Q: What does our DFT code (PBEsol) give for Si(001) + 2 As + 4 H (structure 41013d)?
A: The E − E_start is -0.92 eV.

Q: What does r²SCAN give for Pt7AuO16 [P-1, triclinic]?
A: The E_f is -0.5 eV/atom.

Task: estimate the VASP (PBEsol with hybrid band edges) result for SnSe doped to 10^19.03 cm⁻³ with sodium, grown at 380 °C in 10^−2 bar of hydrogen with the anion chemical potential a fraction 1 of the way from the anion-poor to the anion-rich limit, and subsequently annealed at 250 °C (remark: in holes, at the solubility limit).
Answer: base-10 logarithm of the doping limit per cm³ 19.72

Task: estimate the r²SCAN result for Cs2Sn2O3 [Pnma, orthorhombic].
Answer: total magnetic moment per atom 0.0 μB per atom

Task: estimate the r²SCAN+rVV10 result for Cs2PdBr4 [P4/mmm, tetragonal].
Answer: theoretical density 4.03 g/cm^3, signed distance to the hull of all other phases (positive above) 21 meV per atom and atomisation energy per atom 3.07 eV/atom

Q: What does r²SCAN give for Li2CuP [P63/mmc, hexagonal]?
A: The volume is 13 Å³ per atom.
In the lab, it shows a volume of 13.67 Å³/atom (150 K, diffraction).

Q: What does HSE (33% exact exchange) give for SnO grown at 545 °C (anion share 1) with Na at a doping level of 10^19.05 cm⁻³?
A: The acceptor binding energy is 0.0606 eV.

Q: What does HSE06, with the vacuum from r²SCAN+rVV10 give for the (0001) surface of AlGeSe [P-3m1]?
A: The HSE06 depth of the valence band maximum below the vacuum level is 4.71 eV and the electron affinity χ calculated with HSE06 is 3.26 eV.

Q: What does HSE06 give for GaAlSeS2 [P-3m1, trigonal]?
A: The calculated minimum vertical gap between the valence and conduction bands is 2.77 eV.

Q: What does RPBE give for a Eu2Pd4As3(001) slab [I-4m2, tetragonal]?
A: The CH3 adsorption energy (RPBE) is 0.94 eV, the energy of carbon adsorption with the revised Perdew–Burke–Ernzerhof (RPBE) functional is 3.77 eV and the C adsorption energy minus CH3 adsorption energy (RPBE) is 2.83 eV.

Q: What does our DFT code (PBEsol) give for HfO2: the (−111) surface of monoclinic HfO2 with 2 Cl, 2 F and 2 H added, structure 4c2b5b?
A: The E − E_start is 0.01 eV.

Task: estimate the DFT code (PBEsol) result for CdTe: CdTe with 1 In and 1 P added, and 1 Cd and 2 Te removed, in charge state −2, structure a5870c.
Answer: E − E_start 0.26 eV